DFT results

[MACE-MPA-0 (machine-learned potential)] RhCo [R-3m], -3% biaxial strain in the (11-20) plane: V/N = 12 Å³ per atom
[PBEsol] HfSn2SSe5, sheet, +0.75% biaxial strain in its plane: strain-induced change in total energy = 1.033 meV/atom, average in-plane stress (tensile positive) = 0.571 N/m
[PET-MAD-S 1.6 (machine-learned potential)] Al5Nb [P6_322]: isotropic shear modulus μ (Hill approximation) = 49.99 GPa, modulus of elasticity (Hill average) = 129.9 GPa, single-crystal elastic constant C11 = 152.5 GPa, single-crystal elastic constant C12 = 88.02 GPa, single-crystal elastic constant C13 = 67.54 GPa, single-crystal elastic constant C33 = 225.9 GPa
[PBEsol+D3(BJ)] β-N4Si3 [P6_3/m]: calculated band gap Eg = 4.2 eV [expt.: N4Si3 (amorphous): band gap = 5.0 eV (298 K)]
[PBE] ordered Mg0.5Zn0.5O [Pmn2_1], ε_biax = -0.8% in the (001) plane: longest Mg bond length in the first coordination shell = 1.991 angstrom, ε⊥ (normal to the (001) plane) = 0.772 %
[PBE] HfNbO8Zr2 [Pmm2]: density = 7.149 g/cm3, average distance from each atom to its closest neighbor = 2.065 angstrom, cell parameter a = 3.600 angstrom, cell parameter along the b axis = 3.600 angstrom, unit cell dimension c = 10.43 angstrom, average nearest-neighbor distance at the 4-coordinate Nb site = 2.047 angstrom
[PBEsol] HfO4W [P2_1/c]: average nearest-neighbor distance at the 6-coordinate Hf site = 2.092 angstrom
[PBE] C3Hf4N [R-3m]: DOS near EF (about ±0.2 eV) = 0.148 states/eV per atom
[PBEsol] AlAs2In5P4 [Cm], ε_biax = +2% in the (001) plane: strain-induced change in total energy = 8.298 meV/atom, mean in-plane stress (negative in compression) = 2.565 GPa
[GFN1-xTB (tight binding)] CN4Ti4V [Immm], under biaxial strain of +1.6% in the (001) plane, other dimensions fixed: strain-induced change in total energy = 8.636 meV/atom, mean in-plane stress (negative in compression) = 8.812 GPa
[r2SCAN] Ir3Pd [Pm-3m], with the lattice vectors of Ni3Pd: Poisson's ratio from the Hill-averaged bulk and shear moduli = 0.329, vL (polycrystal) = 7.117 km/s, isotropic aggregate VS = 3.591 km/s, elastic Debye temperature θD = 527.4 K
[PBE] chalcopyrite AgGaS2 (remark: without LO-TO splitting): maximum zone-center phonon frequency (no LO-TO splitting) = 344 1/cm [expt.: highest zone-centre phonon = 368.3 cm⁻¹ (E(TO) mode)]
[PBE] SrCaFe2Bi4 [P4mm] (remark: not the ground state): heat of formation = -0.2 eV atom⁻¹
[PBEsol] GaSbSeTe2, ultrathin sheet (remark: doubtful): ionization potential = 4.6 eV
[rigid-ion Morse (force field)] O9SnSr3Ti2 [P4/mmm] (remark: without LO-TO splitting): maximum zone-center phonon frequency (no LO-TO splitting) = 785 1/cm
[r2SCAN+rVV10] HfSe4Sn [Cmmm]: DOS near EF (about ±0.2 eV) = 0.154 states/eV per atom
[PBE] W2Mo [P-3m1]: DOS near EF (about ±0.2 eV) = 0.490 states/eV per atom, average Fermi velocity = 7.863 10⁵ m/s
[PBE] Al4P3As [R3m], +4.5% shear strain between [0001] and [11-20]: lowest zone-centre optic mode frequency (negative when imaginary) = 67.57 1/cm, mean electronic dielectric constant ε∞ = 8.497, n_avg (long-wavelength limit, mean over directions) = 2.915
[PBE] Ba2LaSbO6 [C2/m]: isotropic shear modulus μ (Hill approximation) = 36.84 GPa, modulus of elasticity (Hill average) = 99.85 GPa, relative total energy (R-3 phase taken as zero) = 0.01 meV/atom, Poisson's ratio from the Hill-averaged bulk and shear moduli = 0.355, vL (polycrystal) = 5.083 km/s, isotropic aggregate VS = 2.409 km/s
[PBEsol] CN3Ti4 [R-3m]: DOS near EF (about ±0.2 eV) = 0.353 states/eV per atom
[PET-MAD-S 1.6 (machine-learned potential)] NbW2 [I4/mmm]: lowest zone-centre optic mode frequency (negative when imaginary) = 137.9 1/cm
[PBE+D3(BJ)] Cd2BiCl [R3m]: DOS near EF (about ±0.2 eV) = 0.199 states/eV per atom, average Fermi velocity = 3.751 10⁵ m/s, single-crystal elastic constant C11 = 34.65 GPa, single-crystal elastic constant C12 = 47.23 GPa, single-crystal elastic constant C13 = 11.62 GPa, single-crystal elastic constant C33 = 14.89 GPa
[BLYP] TiS [P63/mmc] (remark: doubtful: it includes the strain energy of another functional's geometry): relative total energy (R-3m phase taken as zero) = -52.44 meV/atom
[PBEsol] BaCaMn2O6 [Fm-3m] (remark: not the ground state; doubtful): DOS near EF (about ±0.2 eV) = 0.327 states/eV per atom, degree of spin polarisation around EF = 99.04 %